Computed values

Formula, Symmetry, Case, Method, Calculated smallest valence-to-conduction band gap at the same k-point [eV], expt.
h-boron nitride, P6_3/mmc, -, GW (G0W0@PBEsol), 5.122, "BN (hexagonal (h-BN), P63/mmc): smallest direct gap 6.45 eV (film, doped, 300 K, photocurrent excitation spectroscopy)"
ScInN2, P3m1, on the lattice of ScGaN2, GW (G0W0@PBE), 2.654, -
tetragonal K2SnBr6, P4/mnc, -, HSE06@PBE, 2.575, -
Ge5STe4, Cm, -1.2% biaxial strain in the (001) plane, GLLB-SC, 1.044, -
InI, -, sheet, revPBE, 2.379, -
gallium mononitride (GaN), P6_3/mmc, -, PBE0@PBE, 3.057, GaN (P63mc): band gap 3.5 eV (bulk)
Mg4ZrSnO8, P2/m, +1.5% biaxial strain in the (001) plane, HSE06@PBE, 5.123, -
In2GaAlO6, Cm, "+3% biaxial strain in the (001) plane, other dimensions held", HSE06+D4, 2.680, -
Li8HfO6, R-3, -0.8% biaxial strain in the (0001) plane, HSE06@PBE, 7.551, -
LiNbO3, P21/c, -1.5% uniaxial strain along [010], PBEsol, 3.463, unstrained LiNbO3 (R3c): smallest direct gap 4.12 eV (optical absorption)
CdZnS2, P-4m2, -1% biaxial strain in the (110) plane, GW (G0W0@PBE), 2.201, -
Ga2AlAsSb2, Imm2, -, PBE0@PBE, 1.493, -
CdAs2, I4122, +2% biaxial strain in the (001) plane, B3LYP, 1.670, -
PtPdF8, C2, -, HSE03, 1.760, -
strontium metaniobate (SrNb2O6), P4/mmm, -, GW (G0W0@PBE), 3.303, "SrNb2O6 (P21/c): band gap 4.18 eV (powder, UV-vis diffuse reflectance absorption edge)"
GaAlAs2, Cm, +1.5% uniaxial strain along [100], HSE06@PBE, 1.721, -
In3AlP2As2, Cm, -, WC, 0.517, -
MgZn2O3, Imm2, +2% biaxial strain in the (001) plane, HSE06@PBE, 3.107, "MgZn2O3 (alloy, P63mc): band gap 3.99 eV (film, optical transmission)"
chalcopyrite zinc tin diarsenide, -, -, mBJ, 0.776, band gap 0.7 eV
TiO2, P42/nmc, at 8 GPa, HSE06, 4.029, "TiO2 (anatase, I41/amd) at ambient pressure: smallest direct gap 3.98 eV (experiment quoted from earlier work)"
GeScSbTe4, -, 2D slab, PBEsol, 0.728, -
berlinite (aluminium orthophosphate), -, -, WC, 5.845, -
GaAl3P3As, Cm, -, HSE06@PBE, 2.436, -
GeSi2, I-4m2, -, PBEsol, 0.536, -